First-principles data

Task: estimate the r²SCAN+rVV10 result for Sn2GeZnO4 (Pm, no. 6).
Answer: energy of formation -1.3 eV/atom

Q: What does MACE-MPA-0 (machine-learned potential) give for ordered Hf0.125Zr0.875N (P-6m2, no. 187)?
A: The energy of formation is -1.7 eV/atom.

Q: What does optB86b-vdW give for USi2 (I41/amd) (remark: doubtful: it includes the strain energy of another functional's geometry)?
A: The energy of formation is -0.3 eV/atom.
Measurements on USi2 (I41/amd) find a formation enthalpy of -131 kJ/mol (direct-reaction calorimetry).

Q: What does DFT-r2SCAN give for Ge11C (C2, no. 5)?
A: The energy of formation is 0.4 eV/atom.

Task: estimate the DFT (LDA) result for RbK2Nb3O9 (P3m1, no. 156) (remark: doubtful: it includes the strain energy of another functional's geometry).
Answer: energy of formation -2.9 eV/atom

Task: estimate the DFT-PBEsol result for ZrO2 (C2/m, no. 12).
Answer: energy of formation -3.5 eV/atom
Experiment gives ZrO2 (phase not stated) a formation enthalpy of -1090 kJ/mol (298 K).

Task: estimate the DFT (LDA) result for PbTiO3 (C2/m, no. 12) (remark: doubtful: it includes the strain energy of another functional's geometry).
Answer: energy of formation -2.5 eV/atom
When PbTiO3 (distorted CaTiO3 type, P4mm) is measured, the formation enthalpy is -286.5 kcal/mol (298 K).

Q: What does DFT-HSE06 give for HfTi4C5 (I4/mmm) (remark: doubtful: it includes the strain energy of another functional's geometry)?
A: The energy of formation is -1.0 eV/atom.

Q: What does DFT (LDA) give for BaAl2Ga2O7 (P6_3/m, no. 176) (remark: doubtful: it includes the strain energy of another functional's geometry)?
A: The energy of formation is -2.9 eV/atom.

Q: What does SOGGA give for MgMo4Ir5 (P4/mmm, no. 123) (remark: doubtful: it includes the strain energy of another functional's geometry)?
A: The energy of formation is -0.3 eV/atom.

Task: estimate the WC result for BaMgS2 (Pmmn, no. 59) (remark: doubtful: it includes the strain energy of another functional's geometry).
Answer: energy of formation -1.8 eV/atom

Task: estimate the rev-vdW-DF2 result for Sb4As2TeSe3 (Cm, no. 8).
Answer: energy of formation -0.1 eV/atom

Q: What does PET-OMat-S (machine-learned potential) give for Sr2AlGeAs (P2_1/m, no. 11)?
A: The energy of formation is -0.7 eV/atom.

Task: estimate the DFT (LDA) result for spinel CdAl2O4 (Fd-3m).
Answer: energy of formation -2.8 eV/atom
Measurements on it find a formation enthalpy of -1917 kJ/mol (298 K, Kubaschewski's thermochemical tables).

Task: estimate the PET-MAD-S 1.6 (machine-learned potential) result for Ba6SbAsCl2Br4 (I4/mmm).
Answer: energy of formation -2.3 eV/atom

Task: estimate the DFT-r2SCAN result for Pt8CoAuZn6 (Cmmm, no. 65).
Answer: energy of formation -0.5 eV/atom